Calculated properties

Within LDA, FeGa₂Te₄ in #111 (remark: not the ground state) is found to have a density of electronic states g(E) within roughly 0.4 eV on either side of the Fermi level of 0.487 states/eV per atom, a spin polarization ratio near the Fermi energy of -61.54 % and a max. atomic spin moment m_s of 3.298 Bohr magnetons.

ZrFe6SiGe5 in P-6m2 was studied in PBEsol, where its net spin moment equals 0.6 μ_B/atom.

cadmium aluminum selenide in #5 was studied in HSE06, where its theoretical band gap E_g equals 3.1 eV. Experiment gives CdAl2Se4 (I-4) a band gap of 3.08 eV (13 K, optical energy gap).

A zinc-on-silicon substitution (Zn_Si) in titanium monosilicide in #62 (25% Zn-doped, under +2.4% (100) epitaxial strain) was studied in RPBE, where its density of electronic states g(E) within roughly 0.4 eV on either side of the Fermi level equals 0.669 states/eV per atom.

The neutral selenium self-interstitial (Seᵢ) in gray selenium (Se) (27-site supercell, all Δμ = 0 relative to the elemental phases) was studied in PBEsol+D3 (remark: doubtful), where its E_form equals 2.7 eV.

Within PET-OMat-S (machine-learned potential), a neutral aluminum monovacancy (V_Al) (next to 1 As and 3 P) in Al₅P₄As in #8 (30-site supercell, all Δμ = 0 relative to the elemental phases) is found to have an E_form of 4.9 eV.

The (010) surface of YAl3N4 in Cm (4.9 Å film) was studied in HSE06@PBE, where its theoretical smallest valence-to-conduction band gap at the same k-point equals 2.645 eV.

Within PET-OMAD-S (machine-learned potential), the (112̄0) facet of In₄GaAs₄Sb in #160 (film thickness 4.3 Å) is found to have a surface energy per unit area of 0.5 J m-2.

Th₄AsP₃Te₄ in #121 was studied in r2SCAN+SOC (remark: doubtful), where its density of electronic states g(E) within roughly 0.4 eV on either side of the Fermi level equals 0.235 states/eV per atom.

Within PBE+rVV10L, the (112̄0) facet of ZrSiC₂ in #160 (film thickness 6.6 Å) is found to have an ionization potential of 3.7 eV.

The (0 0 1) facet of rock-salt tin telluride (film thickness 9.4 Å) was studied in revPBE (remark: doubtful: it includes the strain energy of another functional's geometry), where its surface energy per unit area equals 0.1 J m-2.

Within PBEsol+D3, a two-dimensional crystal of aluminum oxychloride in #59 (1L) is found to have a theoretical smallest valence-to-conduction band gap at the same k-point of 6.371 eV.

Within PBE+D3(BJ), zinc metastannate in #12 (remark: doubtful: it includes the strain energy of another functional's geometry) is found to have a heat of formation of -1.6 eV per atom.

Within HSE03, the (110) surface of chalcopyrite ZnSiAs2 in I-42d (7.9 Å film) is found to have a theoretical smallest valence-to-conduction band gap at the same k-point of 1.293 eV. Experiment gives bulk ZnSiAs2 (I-42d) a smallest direct gap of 2.13 eV (300 K, A transition, electroreflectance).

ScHf₂ZrN in #63 was studied in PET-OMat-S (machine-learned potential), where its polycrystalline transverse sound velocity equals 2.628 km s⁻¹ and its Debye temperature from elastic constants equals 327.3 K.

SnGe₂SiO₈ in #6 was studied in rigid-ion Morse (force field), where its largest normal-mode wavenumber at the simulation cell's Brillouin-zone center equals 956.9 1/cm.

CdHgTe₂ in #115 was studied in PBEsol, where its ρ equals 6.867 g/cm³, its average nearest-neighbor distance equals 2.813 Å, its Hg–neighbour distance averaged over the 4 closest atoms equals 2.819 Å and its Cd–neighbour distance averaged over the 4 closest atoms equals 2.811 Å.

The neutral oxygen self-interstitial (Oᵢ) in tetragonal strontium molybdate (24 atoms per supercell) was studied in LAK, where its theoretical largest gap near E_F equals 3.584 eV and its theoretical energy separation between the highest filled and lowest empty states equals 3.584 eV.

A neutral Al vacancy (site 3 of 3) in MgAl2 in Cmmm (36-atom cell) was studied in PBEsol, where its density of electronic states g(E) within roughly 0.4 eV on either side of the Fermi level equals 0.419 states/eV per atom.

pyrite-type palladium diarsenide was studied in r2SCAN, where its density of electronic states g(E) within roughly 0.4 eV on either side of the Fermi level equals 0.181 states/eV per atom.

The (11-20) surface of NiHgAl4 in R-3m (6.2 Å film) was studied in PBEsol, where its surface energy per unit area equals 1.3 J m-2.

NiZnAl₄ in #97 was studied in PBEsol, where its unit cell dimension a equals 6.048 Å, its lattice parameter c equals 4.786 Å, its ρ equals 4.401 g/cm³, its average nearest-neighbor distance equals 2.514 Å and its Ni–neighbour distance averaged over the 10 closest atoms equals 2.538 Å.

ReSTe in #216 was studied in PBE, where its average volume per atom equals 22 Å³ per atom. When it is measured, the volume is 21.11 Å³/atom (296 K, diffraction).

Within LDA, Al₃Ga₃P₂As₃Sb in #8 is found to have a m_h* (harmonic average over directions) of 0.201 m_0.